First-principles data

Experimentally, unstrained GaSe (P63/mmc) has a volume of 24.13 Å³/atom (diffraction). According to LDA, 3R-gallium selenide (biaxially strained by -3% in the (0001) plane) has a volume of 23 A^3/atom. At the PET-OMat-S (machine-learned potential) level, NaLiW2O4 (C2/m) shows a volume of 11 A^3/atom. According to PBE+D3(BJ), Ga4S3Te3 (Immm) (pressure: 2 GPa) has a volume of 21 A^3/atom. According to rev-vdW-DF2, TiSn2S3Se3 (P3m1) has a volume of 23 A^3/atom. At the PBE+U level, Fe4O3F5 (Cmcm) shows a volume of 12 A^3/atom. According to PET-OMat-S (machine-learned potential), Ta3VO10 (Pm) has a volume of 14 A^3/atom. At the optB88-vdW level, HfSn3S5Se3 (Pm) shows a volume of 25 A^3/atom. According to WC, Cd2SeTe (P-4m2) has a volume of 31 A^3/atom. At the PBE level, NaLiNb2O6 (R3) (+1.6% biaxial strain in the (11-20) plane) shows a volume of 12 A^3/atom. At the rigid-ion Morse (force field) level, SnGeSi2O8 (Imm2) (biaxially strained by -2% in the (010) plane) shows a volume of 9 A^3/atom. According to PBEsol, Ca2LaTaN4 (I-4m2) (pressure: 6 GPa) has a volume of 14 A^3/atom. When unstrained MgGeO3 (C2/c) is measured, the volume is 10.88 Å³/atom (293 K, diffraction). According to rigid-ion Morse (force field), magnesium metagermanate (C2/m) (under uniaxial strain of -0.75% in the [100] direction) has a volume of 11 A^3/atom. At the PBEsol level, Ga4Al2P3As3 (P3m1) (-1% uniaxial strain along [11-20]) shows a volume of 21 A^3/atom. At the PBE level, Y2Sc2InN5 (I4/mmm) shows a volume of 13 A^3/atom. According to SevenNet-l3i5 (machine-learned potential), Hf2ZrSnO8 (P-4m2) has a volume of 12 A^3/atom. According to LDA, ZrGe5N8 (R-3m) has a volume of 10 A^3/atom.